{"formula": "BaNi2Ge2O8", "sg": "P-1, #2", "xc": "r2SCAN+U", "volume [Å^3/atom]": 13.0}
{"formula": "Na6MgS4", "sg": "P63mc", "xc": "r2SCAN", "volume [Å^3/atom]": 22.1}
{"formula": "La3Co2Ta2O12", "sg": "P1, #1", "xc": "PBE", "volume [Å^3/atom]": 13.2}
{"formula": "Cr3N2", "sg": "I4/mmm, #139", "xc": "r2SCAN", "volume [Å^3/atom]": 10.0}
{"formula": "Cu2NiO3", "sg": "C2/m", "xc": "r2SCAN", "volume [Å^3/atom]": 9.6}
{"formula": "Ni3BeSi4", "sg": "R3m, #160", "xc": "r2SCAN", "volume [Å^3/atom]": 12.0}
{"formula": "Os2OCl8", "sg": "P-1, #2", "xc": "r2SCAN+rVV10", "volume [Å^3/atom]": 23.0}
{"formula": "disodium hexabromoplatinate", "sg": "P-31m, #162", "xc": "r2SCAN+rVV10", "volume [Å^3/atom]": 29.7}
{"formula": "potassium auride", "sg": "P63/mmc, #194", "xc": "BEEF-vdW", "volume [Å^3/atom]": 36.9}
{"formula": "RbAuS", "sg": "Pmma, #51", "xc": "r2SCAN", "volume [Å^3/atom]": 30.6, "expt.": "RbAuS (Cmcm): volume 29.63 Å³/atom (diffraction)"}
{"formula": "Ba2CoTaO6", "sg": "Fm-3m, #225", "case": "no spin", "xc": "r2SCAN+U", "volume [Å^3/atom]": 12.6}
{"formula": "CeOsGe", "sg": "P4/nmm, #129", "xc": "r2SCAN", "volume [Å^3/atom]": 21.1}
{"formula": "SrZr(BO3)2", "sg": "R-3, #148", "xc": "PBE", "volume [Å^3/atom]": 12.6}
{"formula": "Y2Ni3", "sg": "Cmce", "xc": "r2SCAN", "volume [Å^3/atom]": 17.3}
{"formula": "BaHfCl6", "sg": "P63/m, #176", "xc": "r2SCAN+rVV10", "volume [Å^3/atom]": 29.8}
{"formula": "TiCCl4F4", "sg": "P-1, #2", "xc": "r2SCAN+D4", "volume [Å^3/atom]": 19.8}
{"formula": "SrCa2Ge2O7", "sg": "I4/mmm", "xc": "r2SCAN", "volume [Å^3/atom]": 11.4}
{"formula": "YPtSn", "sg": "I41md, #109", "xc": "r2SCAN", "volume [Å^3/atom]": 23.7}
{"formula": "defect chalcopyrite zinc gallium sulfide", "xc": "r2SCAN", "volume [Å^3/atom]": 20.9}
{"formula": "potassium vanadium trifluoride", "sg": "P63/m, #176", "xc": "PBE", "volume [Å^3/atom]": 16.3, "expt.": "KVF3 (Pm-3m): volume 14.10 Å³/atom (diffraction)"}
{"formula": "Cs2NaAgCl6", "sg": "I4/mmm, #139", "xc": "r2SCAN+rVV10", "volume [Å^3/atom]": 28.5}
{"formula": "ThSbF", "sg": "P4/nmm", "xc": "r2SCAN", "volume [Å^3/atom]": 22.6}
{"formula": "ErPdGe", "sg": "Pnma, #62", "xc": "PBE", "volume [Å^3/atom]": 19.3}
{"formula": "Li4Ir3SnC", "sg": "P3, #143", "xc": "r2SCAN", "volume [Å^3/atom]": 14.1}